{"formula": "tetragonal Au2Pt9Cr", "sg": "P4/mmm", "case": "cell parameters taken from CrPt9Cu2", "xc": "HSE06 hybrid DFT", "net magnetic moment [μB/atom]": 0.42}
{"formula": "tetragonal ZnSc2GdN", "sg": "P4/mmm", "xc": "PBEsol+SOC", "net magnetic moment [μB/atom]": 1.48}
{"formula": "tetragonal O", "sg": "P42/mnm", "case": "2 GPa", "xc": "sX-LDA", "net magnetic moment [μB/atom]": 1.00}
{"formula": "AlMn2B2 MAB phase", "xc": "optB88-vdW", "net magnetic moment [μB/atom]": 0.12}
{"formula": "TiAl3-type Pt3V", "case": "AFM, alternating (110) planes", "xc": "DFT (PBEsol)", "net magnetic moment [μB/atom]": 0.00, "measured": "Pt3V (I4/mmm): saturation moment per atom = 0.025 μB (4.2 K, high-field magnetization to 150 kOe)"}
{"formula": "orthorhombic IrCo5Mo2", "sg": "Amm2", "xc": "r2SCAN meta-GGA", "net magnetic moment [μB/atom]": 0.41}
{"formula": "tetragonal HoPo", "sg": "I4/mmm", "case": "(001) biaxial strain, ε = +3%", "xc": "HSE06 hybrid DFT", "remark": "doubtful: the cells may be in different spin or electronic states, so their differences needn't come from the stated change", "net magnetic moment [μB/atom]": 0.00}
{"formula": "trigonal IrNa2F6", "sg": "P-31m", "case": "7.5 GPa", "xc": "vdW-DF-cx", "net magnetic moment [μB/atom]": 0.11}
{"formula": "hexagonal PdCrP", "sg": "P-62m", "case": "up-up-down spin configuration", "xc": "r2SCAN meta-GGA", "net magnetic moment [μB/atom]": 0.34}
{"formula": "orthorhombic PtFeMnTi", "sg": "Pmmm", "case": "uniaxial strain ε = -1.2% along [001]", "xc": "AM05", "net magnetic moment [μB/atom]": 1.10}
{"formula": "rhombohedral ZnRu2Mn", "sg": "R-3m", "xc": "r2SCAN meta-GGA", "net magnetic moment [μB/atom]": 0.00}
{"formula": "orthorhombic Ni2PtFe3", "sg": "Pmma", "xc": "TM", "net magnetic moment [μB/atom]": 1.62}